V₃Mn₂Cu₂NaO₁₂ [C2/c, #15]; DFT-HSE06; calculated bandgap energy: 0.90 eV
Rb4Li3CuSe2S2 [P-4m2]; rev-vdW-DF2; calculated bandgap energy: 1.54 eV
cadmium selenide [P6₃/mmc, #194]; DFT-HSE06; calculated bandgap energy: 1.15 eV; vs lab value: CdSe (P63mc): band gap = 1.8 eV (0 K)
Si₃O₄ [C2, #5]; DFT-HSE06; calculated bandgap energy: 4.41 eV
ScAlO3 perovskite [Pnma]; HSEsol; calculated bandgap energy: 6.60 eV
Ho3BiS6 [Ia-3]; DFT-HSE06 (remark: 4f levels left out); calculated bandgap energy: 2.56 eV
ZnSc₂Se₄ (zinc scandium selenide) [Fd3̄m, #227]; DFT-HSE06; calculated bandgap energy: 1.01 eV; vs lab value: band gap = 1.35 eV (powder, diffuse reflectance)
LaAlF6 [R-3m]; HSEsol; calculated bandgap energy: 8.86 eV
Ca₂₄PtSn₃O₃₂ (calcium platinum tin oxide) [Pm3̄m, #221]; r2SCANh; calculated bandgap energy: 4.08 eV
Cd₂Sr₃As₂S₂ [R3̄m, #166]; DD-RSH-CAM with spin-orbit coupling; calculated bandgap energy: 2.01 eV
Ba₃In₂Sn₂Br₂ (barium indium tin bromide) [P6₃/mmc, #194]; r2SCAN+rVV10; calculated bandgap energy: 0.00 eV
Hf₃Sb₂N₂ [R3̄m, #166]; DFT-r2SCAN; calculated bandgap energy: 0.00 eV
HfZrFe₄Si₂ (hafnium zirconium iron silicide) [P4/mmm, #123]; TASK; calculated bandgap energy: 0.70 eV
LiAgF₄ (lithium silver fluoride) [C2/c, #15]; DFT-HSE06; calculated bandgap energy: 3.32 eV
RhGa₂₄B₇N₃₂ [P1, #1]; DFT-HSE06; calculated bandgap energy: 1.68 eV
YFe₂O₅ (yttrium iron oxide) [P1̄, #2]; r2SCAN+U; calculated bandgap energy: 0.45 eV